First-principles data

- ordered Mg$_{0.75}$Zn$_{0.25}$O in Pm$\bar{3}$m, #221, +1.6% (001) biaxial strain, out-of-plane dimension fixed: rigid-ion Morse (force field) strain energy 5.752 meV/atom, mean in-plane stress σ$_{∥}$ (positive = tensile) 5.800 GPa
- Be$_{2}$Cd$_{4}$Se$_{3}$Te$_{3}$ in P3m1, #156: HSE06@PBE computed E$_{g}$^dir 1.090 eV
- Fe$_{3}$GeZr$_{2}$ in P6$_{3}$/mmc, #194, -3.6% isotropic strain within the (0001) plane: PBE total magnetic moment per atom 0.66 μB per atom
- Hf$_{2}$N$_{5}$W$_{2}$ in C2/m, #12, +4.5% isotropic strain within the (001) plane: LDA distance from nitrogen to the furthest atom in its first coordination sphere 2.283 angstrom, lattice strain perpendicular to the (001) planes -2.960 %
- Ta2CrC2 in R-3m, spins alternating (11-20) planes: PBEsol density of states within about 0.4 eV of the Fermi energy 0.616 states/eV per atom, maximum spin magnetic moment on a single atom 1.389 μB, energy referenced to the state obtained from a ferromagnetic (FM) initial guess 52.95 meV per Cr atom
- rhombohedral lanthanum aluminium oxide, +3% isotropic strain within the (11$\bar{2}$0) plane: PBEsol V/N 11.2 Å³ per atom; vs experimental value: unstrained LaAlO3 (R-3c): volume = 11.05 Å³/atom (diffraction)
- Mg4SnSiO8 in F-43m: MACE-MPA-0 (machine-learned potential) VRH shear modulus G 80.66 GPa, Young's modulus (Voigt–Reuss–Hill average) 206.7 GPa, C$_{11}$ 238.2 GPa, C$_{12}$ 117.6 GPa, C$_{44}$ 98.01 GPa, Poisson's ratio (Voigt–Reuss–Hill average) 0.282
- CNi$_{2}$Zn in Fm$\bar{3}$m, #225: revPBE E$_{form}$ 0.84 eV atom⁻¹